When unstrained CuCeGe (P63/mmc) is measured, a = 4.311, c = 7.933 Å (diffraction).
Q: What does DFT-PBEsol give for CuCeGe (space group P63/mmc, #194) (+1.6% biaxial strain in the (0001) plane)?
A: The lattice parameter a is 4.267 Å, the unit cell dimension c is 7.511 Å, the ρ_calc is 7.747 g/cc, the mean NN distance is 2.675 Å, the d_min(Ce–first shell) is 3.098 Å and the distance from Ce to its farthest first-shell neighbor is 3.098 Å.

Q: What does DFT-r2SCAN give for Ga3Ca2Ge (space group Cm, #8)?
A: The enthalpy of formation is -0.54 eV atom⁻¹.

Q: What does DFT-PBEsol give for Sn3Ag2Ba (space group P6/mmm, #191)?
A: The V/N is 26.1 A^3/atom.

Task: estimate the HSE06+D3(BJ) result for TiHfSe3Te (space group P3m1, #156).
Answer: average DOS within approximately ±0.2 eV of the Fermi level 0.222 states/eV per atom

Q: What does DFT-r2SCAN give for Ga2In2PAs3 (space group P3m1, #156) (+1.2% uniaxial strain along [0001])?
A: The lattice parameter a is 4.101 Å, the unit cell dimension c is 13.79 Å, the ρ_calc is 5.167 g/cc, the mean NN distance is 2.502 Å, the d_min(Ga–first shell) is 2.468 Å and the distance from Ga to its farthest first-shell neighbor is 2.502 Å.

Q: What does MS0 give for Bi2Ti4Sb5As (space group Amm2, #38) (+2.4% biaxial strain in the (010) plane)?
A: The calculated E_gap is 0.00 eV.

Q: What does rev-vdW-DF2 give for PtCo2NiGe2 (space group Pmm2) (remark: doubtful: it includes the strain energy of another functional's geometry)?
A: The ΔE_mix vs. P4mm PtNi3Ge2 and P4mm PtCo3Ge2 is 14.61 meV per atom.

Task: estimate the PET-MAD-S 1.6 (machine-learned potential) result for IrRuTi4Si4 (space group C2/m, #12).
Answer: V/N 14.6 A^3/atom